DFT results

formula	symmetry	case	functional	remark	result	expt.
Fe6Rh9Sn5	I-4	-	PBE	-	density 10.19 g/cm³; energy above competing phases 24 meV/atom; cohesive energy 5.09 eV/atom; states at Fermi level 0.43 per eV per atom	-
Na2U3F12	P3	-	PBEsol	-	energy of formation -3.26 eV per atom	-
CsBiMo2O8	P-3	-	r2SCAN+rVV10	-	volume 19.9 Å³ per atom	-
Ni5Co4S8	F-43m	-	PBE	-	volume 14.6 Å³ per atom	-
Cu2CoSiS4	I-42m	-	r²SCAN	-	density 4.04 g/cm³; energy above competing phases -14 meV/atom; cohesive energy 4.19 eV/atom	density = 3.9764 g/cm³ (tetragonal, calculated from X-ray cell)
HfIr2Zn	Fm-3m	-	r²SCAN	-	net moment 0.00 μB per atom	-
Na3Cu2As2	Pm	-	r²SCAN	the magnetic order is undecided	net moment 0.05 μB per atom	-
Sc2Cm4O9	C2/m	-	HSE06	-	theoretical band gap 4.37 eV	-
wolframite-type MnReO4	P2/c	-	r²SCAN	-	volume 11.2 Å³ per atom	-
GaPO4	C2221	-	PBE	-	density 3.03 g/cm³; energy above competing phases 6 meV/atom; cohesive energy 5.20 eV/atom	density = 3.26 g/cm³ (orthorhombic (pseudotetragonal), metastable modification, X-ray density)
HfNbIr4B4	P1	-	r²SCAN	-	shear modulus 120.4 GPa; Young's modulus 317 GPa	-
NbP	P63/mmc	ISPIN = 1	PBE	-	volume 16.0 Å³ per atom	-
MgTiSiO5	C2/c	-	r2SCAN+U	-	volume 11.2 Å³ per atom	-
PNH2F2	P21/m	-	r2SCAN+D4	-	net moment 0.00 μB per atom	-
La2PdTe3	R3m	ISPIN = 1	PBE	-	energy of formation -1.28 eV per atom	-
LaCrOS2	Pnma	-	r2SCAN+rVV10	-	density 5.15 g/cm³; energy above competing phases -19 meV/atom; cohesive energy 5.72 eV/atom	-
Cs2BiClF4	P4/mmm	at: M	PBEsol, harmonic	-	lowest optical phonon at Γ (negative if imaginary) by PBEsol -66 cm⁻¹; highest phonon at Γ without the LO shift by PBEsol 366 cm⁻¹; lowest phonon among the waves that double the cell (negative if imaginary) by PBEsol -66 cm⁻¹; most imaginary phonon (negative, or 0 if there is none) by PBEsol -66 cm⁻¹; top of the phonon spectrum by PBEsol 396 cm⁻¹; lowest phonon at M (negative if imaginary) by PBEsol -25 cm⁻¹	-
CsReO2F4	Cm	-	r2SCAN+rVV10	-	energy of formation -2.49 eV per atom	-
EuZnGaO4	R3m	U: 5, valence: 3	r2SCAN+U, with Eu³⁺ and U = 5 eV	-	band gap with the 4f electrons by r2SCAN+U 2.33 eV	-
Hf5Ge3Te4	P-3m1	-	r2SCAN+rVV10	-	net moment 0.00 μB per atom	-
Th2Pt3Si	P-1	pair: Pt Si	PET-MAD, in a cluster expansion on structures that the potential relaxed and DFT didn't	-	ordering energy by a learned potential's cluster expansion 63 meV per atom	-
fcc Ir	-	-	r²SCAN	-	volume 14.2 Å³ per atom	volume = 14.15 Å³/atom (diffraction)
TiMoB	Cmcm	-	r²SCAN	-	energy of formation -0.63 eV per atom	-
Mn2Fe3Co8Si3	Pm-3m	-	r²SCAN	-	net moment 1.62 μB per atom	-